DFT results

ZnCaSeTe [R3m], at 6 GPa | HSE06@PBE | calculated E_gap 1.35 eV
Si₂O₃H₂ [R3̄], uniaxial strain ε = +2.4% along [0001] | r2SCAN+D3(BJ) | mean atomic volume 12.1 Å³/atom; vs lab value: unstrained Si2O3H2 (R-3): volume = 13.20 Å³/atom (diffraction)
2H-SiC [P6₃mc], B4-type starting model | r2SCAN+D3(BJ) | total energy with respect to the P63mc structure (form 1) 4.01 meV per atom
ordered W₀.₅Mo₀.₅O₃ [P4mm], at 4.5 GPa | DFT (PBE) | mean atomic volume 13.9 Å³/atom
vysotskite (PdS) [P42/m] | DFT (r2SCAN) | unit-cell parameter a 6.473 Å | unit-cell parameter c 6.634 Å | density ρ 6.618 g/cm^3 | average nearest-neighbor distance ⟨dNN⟩ 2.335 Å | shortest S–X distance (X in the first shell) 2.326 Å | maximum first-shell S–neighbour separation r_max 2.362 Å; vs lab value: a = 6.44, c = 6.64 Å (PdS type), density = 6.7 g/cm³ (300 K)
delta-SnAu [P6₃/mmc], uniaxial strain ε = +2% along [112̄0] | DFT (PBEsol) | lowest optical phonon frequency at Γ (imaginary shown as negative) 52.70 cm⁻¹
α-CaF₂, uniaxial strain ε = +0.75% along [110] | DFT (PBE) | strain energy Es 0.234 meV per atom | σ (uniaxial, tension positive) 0.681 GPa
ordered MgSn₀.₅Si₀.₅N₂ [I4̄], under uniaxial strain of +1.5% in the [100] direction, other dimensions fixed | DFT (LDA) (remark: without LO-TO splitting) | highest optical phonon frequency at Γ 771 cm⁻¹